Calculated properties

GeS2 (P42/nmc), 2D sheet, 4-layer / HSE06@PBE / theoretical direct band gap 2.398 eV
PtRhCo4Ni2Al8 (I4/mmm) / PBE / electronic DOS in a window of about ±0.4 eV centered on the Fermi energy 0.460 states/eV per atom / near-EF spin polarization 13.61 % / largest atomic spin magnetic moment 0.625 Bohr magnetons / alloy formation enthalpy from the P4/mmm parent compounds RhCo2NiAl4 and PtCo2NiAl4 -2.864 meV per atom
Al2NP (R3m), silicon atom occupying an aluminum lattice site (4-fold site), x_Si = 7.14% / PBEsol (remark: doubtful) / lattice parameter c 17.34 Å
MgZnCd4O6 (Cm) / WC (remark: doubtful: it includes the strain energy of another functional's geometry) / alloy formation enthalpy from the P31m parent compounds Mg5ZnO6 and ZnCd5O6 -6.099 meV per atom
ordered Hf0.5Ti0.5N (P4/mmm), (110) face, t_film = 8.8 Å / PET-OMAD-S (machine-learned potential) / surface formation energy 1.34 J m⁻²
Ag3Al4 (I4/mmm), boron atom occupying an aluminum lattice site (next to 4 Ag and 8 Al), 1/20 substitution / PET-OMAD-S (machine-learned potential) / substitution energy E_sub 1.87 eV
Sn3Si3N8 (P-6), neutral N vacancy (next to 3 Sn), 28-atom cell, from the pure elements / r²SCAN (remark: doubtful: the cell's symmetry or starting geometry may have kept it from a lower structure) / formation energy E_f 1.73 eV
Ca4Sb2Se (P-6m2), (11-20) face, t_film = 5.0 Å / PBE / IP 2.59 eV
zircon-type YVO4, (100) face, t_film = 10.7 Å / PBE+U / E_vac − E_CBM 4.32 eV
ordered Mg0.5Zn0.5O (P3m1), neutral zinc on the magnesium site, 36-site supercell / PBEsol / theoretical largest spacing between adjacent energy levels near the Fermi level 1.604 eV / theoretical HOMO-LUMO gap 1.604 eV [experiment: Mg0.5Zn0.5O (alloy, P63mc): band gap = 4.5 eV (film)]
Ta3CN2 (Amm2) / LDA / electronic DOS in a window of about ±0.2 eV centered on the Fermi energy 0.220 states/eV per atom
Si3C (R3m), (11-20) surface, 5.1 Å film / LDA / vacuum work function 5.09 eV